Simulation summary

## ReSe4Sn [P3m1], at 0.5 GPa
rev-vdW-DF2 results
volume: 23.2 Å³/atom

## Fe2Mn [Cmme]
MEAM (force field) results
modulus of rigidity (Hill average): 69.54 GPa
polycrystalline Young's modulus (Hill): 182.3 GPa

## LuAlTa2O8 [P2]
SevenNet-l3i5 (machine-learned potential) results
remark: without LO-TO splitting
highest optical phonon frequency at Γ: 802 cm⁻¹

## Zr2WSnSe8, sheet
PBEsol results
average distance from each atom to its closest neighbor: 2.592 Å
out-of-plane distance between the outermost atoms: 3.282 Å
lattice constant a: 6.350 Å
lattice parameter b: 7.597 Å
mean distance between the tin site and the 6 closest atoms: 2.777 Å

## RbAlO2 [Pna21], -2% biaxial strain in the (001) plane
PBE results
d_max from Rb to its first coordination shell: 3.055 Å
(001) out-of-plane strain: 1.957 %

## C3GeSn4 [P3m1], under uniaxial strain of -1% in the [1-100] direction
rev-vdW-DF2 results
volume: 18.9 Å³/atom

## Cu2PbS4Zn [Pmn21]
r²SCAN results
calculated density: 5.307 g/cc
average distance from each atom to its closest neighbor: 2.335 Å
lattice constant a: 7.742 Å
lattice parameter b: 6.690 Å
c: 6.378 Å
min. NN distance for Pb: 2.593 Å

## InS [C2/m]
PBE+D3(BJ) results
hole effective mass (harmonic mean over directions): 0.311 m₀

## WMoS3Se [P3m1], +3% biaxial strain in the (0001) plane
GFN1-xTB (tight binding) results
elastic strain energy: 19.16 meV per atom
average in-plane normal stress (+ tensile, − compressive): 5.527 GPa

## Fe2Si3 [P-4c2], under uniaxial strain of +1.5% in the [100] direction
PET-OMAD-S (machine-learned potential) results
volume: 11.7 Å³/atom

## rock-salt SbSc [Fm-3m]
PBE results
volume: 25.6 Å³/atom
measured: volume 25.05 Å³/atom (diffraction)

## rock-salt CNb [Fm-3m]
PBEsol results
B_0: 322 GPa
measured: bulk modulus 307 GPa (initial value from lattice parameter compression, shock-based marker pressure scale, high-pressure X-ray diffraction)

## HfNbO6Pb2 [R3m]
vdW-DF-cx results
calculated VBM–CBM gap: 0.00 eV

## HfMg [P-6m2]
PBE results
volume: 22.0 Å³/atom

## NbO6Pb2Ti [Amm2]
MACE-MPA-0 (machine-learned potential) results
remark: doubtful: it relaxed to a cell whose proportions differ from the given one's by over 8%
formation energy from the elements: -2.28 eV/atom

## Cd8SSeTe6 [Pmm2], +1% biaxial strain in the (100) plane, other dimensions held
PET-OMAD-S (machine-learned potential) results
elastic strain energy: 1.905 meV per atom
average in-plane normal stress (+ tensile, − compressive): 0.931 GPa

## AsCrCu [P-62m]
r²SCAN results
remark: not the ground state
calculated VBM–CBM gap: 0.00 eV

## BGa4N6Y [P3m1]
PET-MAD-S 1.6 (machine-learned potential) results
volume: 11.5 Å³/atom

## GeO4Zr [P21/m]
PBE results
calculated VBM–CBM gap: 3.66 eV

## ordered Sr0.5Ca0.5TiO3 [Cmcm], (001) biaxial strain, ε = +1%
PW91 results
calculated VBM–CBM gap: 2.04 eV

## NaZnP [P4/nmm], +3% uniaxial strain along [001]
PBEsol results
min. optical phonon freq. at Γ (imag. as negative): 109.8 cm⁻¹

## Co7Mn [P4/mmm], (001) biaxial strain, ε = -1.2%
PBEsol results
electronic density of states near the Fermi level (within about 0.2 eV): 1.456 states/eV per atom
degree of spin polarisation around E_F: -18.76 %
maximum local spin moment: 1.702 μ_B
average in-plane normal stress (+ tensile, − compressive): -3.946 GPa

## Ti3Zn5 [P4/mmm]
r2SCAN+rVV10 results
remark: doubtful
net magnetization: 0.34 μB per atom

## ClCo2P [P-4m2]
PET-OMat-S (machine-learned potential) results
remark: without LO-TO splitting
highest optical phonon frequency at Γ: 382 cm⁻¹

## AuNa2 [I4/mcm]
LDA results
formation energy from the elements: -0.24 eV/atom

## IrIn [Pm-3m], +3% biaxial strain in the (001) plane, other dimensions held
WC results
electronic density of states near the Fermi level (within about 0.2 eV): 0.612 states/eV per atom
mean carrier speed at the Fermi energy: 3.365 10⁵ m/s

## Al3BN4 [P-43m]
PBE results
remark: without LO-TO splitting
highest optical phonon frequency at Γ: 752 cm⁻¹

## ordered SnSi1.5Ge0.5N4 [Pm]
PBEsol results
formation energy from the elements: -0.43 eV/atom

## HfO5W [Pmn21]
PBE results
remark: doubtful
hole effective mass (harmonic mean over directions): 1.692 m₀

## AlCLa3 [Pm-3m]
PBE results
electronic density of states near the Fermi level (within about 0.2 eV): 0.789 states/eV per atom
modulus of rigidity (Hill average): 34.91 GPa
polycrystalline Young's modulus (Hill): 86.76 GPa
C11: 105.4 GPa
C12: 31.64 GPa
C44: 33.66 GPa

## AlB2N3 [P3m1]
rVV10 results
B_0: 103 GPa

## galena (PbS) [Fm-3m], (001) biaxial strain, ε = -1.5%
PBE results
calculated density: 7.542 g/cc
average distance from each atom to its closest neighbor: 2.956 Å
d_min(Pb–first shell): 2.956 Å
d_max from Pb to its first coordination shell: 3.014 Å
(001) out-of-plane strain: 0.416 %
measured: unstrained PbS (cubic, Fm-3m): density 7.5 g/cm³